Mo₃ReSi₈ [No. 31] by r²SCAN => magnetization M 0.00 μB per atom
ordered GaSb₀.₅P₀.₅ [No. 122] by HSE06 => computed bandgap 1.62 eV
Nb₄N₅(130) surface [No. 87] by r²SCAN => work function Φ 3.33 eV
LiMgInF₆ [No. 150] by r²SCAN => magnetization M 0.00 μB per atom
ZnTa₂O₄ [No. 194] by r²SCAN => formation enthalpy -2.25 eV atom⁻¹
LiNbO3-type FeGaO₃ [No. 161] by r2SCAN+U => highest magnetic moment on any atom 3.93 μB, Js 0.00 T, energy change from FM to the most stable non-FM ordering -148 meV per magnetic atom [experiment: FeGaO3 (Pna21): ordered moment = 3.9 μB (for Fe, Fe1 site); FeGaO3 (orthorhombic Pc2_1n, Pna21): saturation moment per atom = 0.09 μB (ceramic, 5 K, vibrating sample magnetometry)]
CaAc₂ZrTe₆(111̄) surface [No. 14] by r2SCAN+rVV10 => E_surf 0.63 J/m^2
Ba₂C₃ [No. 12] by r²SCAN => atomic volume 23.5 Å3/atom
Rh₅IrAs₃(102) surface [No. 38] by BEEF-vdW, on RPBE's structures => ΔE_ads of H* (DFT, BEEF-vdW) -0.55 eV, ΔE_ads of S* (DFT, BEEF-vdW) -2.04 eV, BEEF-vdW adsorption energy of H relative to that of S 1.49 eV
Sc₃InO₆ [No. 206], neutral vacant O site, O-rich growth conditions by r²SCAN => formation enthalpy 5.46 eV
Sc₆TaTe₇I₇ [No. 155] by r2SCAN+D4 (remark: the magnetic order is undecided) => magnetization M 0.10 μB per atom
Ba₂₄In₁₅BiP₃₂ [No. 1] by HSEsol => computed bandgap 1.37 eV